{"formula": "Nb", "sg": "Im-3m", "xc": "PBE", "compression modulus [GPa]": 170, "measured": "bulk modulus 171.62 GPa (298 K)"}
{"formula": "NbN", "sg": "Fm-3m", "xc": "PBEsol", "compression modulus [GPa]": 329, "measured": "bulk modulus 292 GPa (single crystal, from measured single-crystal elastic constants)"}
{"formula": "Al1 Co1 Mn1 Ta1", "sg": "F4̄3m", "xc": "PBE", "compression modulus [GPa]": 213}
{"formula": "TiSi5N8", "sg": "R-3m", "xc": "GFN1-xTB (tight binding)", "compression modulus [GPa]": 238}
{"formula": "CdI2-type SnSe₂", "xc": "PET-MAD-S 1.6+D3(BJ) (machine-learned potential)", "compression modulus [GPa]": 37}
{"formula": "C8 Nb1 Si7", "sg": "R3m", "xc": "SevenNet-l3i5 (machine-learned potential)", "compression modulus [GPa]": 197}
{"formula": "Ge1 Hf1 Pt1", "sg": "F4̄3m", "case": "lattice fixed to that of TiPtGe", "xc": "PBE", "compression modulus [GPa]": 225}
{"formula": "AlBNAs", "sg": "Pmm2", "xc": "PBEsol", "compression modulus [GPa]": 141}
{"formula": "Al1 In1 O3", "sg": "R3̄c", "xc": "MACE-MPA-0 (machine-learned potential)", "compression modulus [GPa]": 176}
{"formula": "In2 O1", "sg": "Pn3̄m", "xc": "CHGNet 0.3.0 (machine-learned potential)", "compression modulus [GPa]": 45}
{"formula": "Gd1 Tl1 Zn1", "sg": "P6₃/mmc", "xc": "MACE-MPA-0 (machine-learned potential)", "compression modulus [GPa]": 56}
{"formula": "Au1 O4 Ta1", "sg": "P2/c", "xc": "SevenNet-0 (machine-learned potential)", "compression modulus [GPa]": 53}
{"formula": "ordered Ga₀.₅Al₀.₅P", "sg": "P4̄m2", "xc": "PBEsol", "compression modulus [GPa]": 86}
{"formula": "Al1 C2 V1", "sg": "R3m", "xc": "PET-OMat-S (machine-learned potential)", "compression modulus [GPa]": 164}
{"formula": "body-centered cubic Sr", "xc": "PBEsol", "compression modulus [GPa]": 13, "measured": "Sr (fcc, Fm-3m): bulk modulus 11.6 GPa"}
{"formula": "cubic HfO₂", "sg": "Fm3̄m", "xc": "r²SCAN", "compression modulus [GPa]": 279, "measured": "HfO2 (PbCl2 type, Pnma): bulk modulus 340 GPa"}
{"formula": "Ni2 W3", "sg": "Immm", "xc": "PET-OMat-S (machine-learned potential)", "compression modulus [GPa]": 241}
{"formula": "Hf3 N8 Sn3", "sg": "P6̄", "xc": "r²SCAN", "compression modulus [GPa]": 128}
{"formula": "TaC", "sg": "P-62m", "xc": "PET-OMat-S (machine-learned potential)", "compression modulus [GPa]": 260, "measured": "TaC (rock salt, Fm-3m): bulk modulus 283 GPa (single crystal, from measured single-crystal elastic constants)"}
{"formula": "Al2 Bi1 O6 Ru1", "sg": "R3", "xc": "PET-OMat-S (machine-learned potential)", "compression modulus [GPa]": 163}
{"formula": "cubic PbTiO3", "sg": "Pm-3m", "xc": "PBE", "compression modulus [GPa]": 173, "measured": "PbTiO3 (P4mm): bulk modulus 81.56 GPa"}
{"formula": "hexagonal WO₃", "sg": "P6/mmm", "xc": "PET-OMAD-S (machine-learned potential)", "compression modulus [GPa]": 177, "measured": "WO3 (P21/c): bulk modulus 27 GPa"}
{"formula": "Mg1 O7 Zn6", "sg": "Imm2", "xc": "rigid-ion Morse (force field)", "compression modulus [GPa]": 147}
{"formula": "Ag1 Ga1 S1 Se1", "sg": "C2", "case": "C2 atomic arrangement", "xc": "PET-OMAD-S (machine-learned potential)", "compression modulus [GPa]": 61}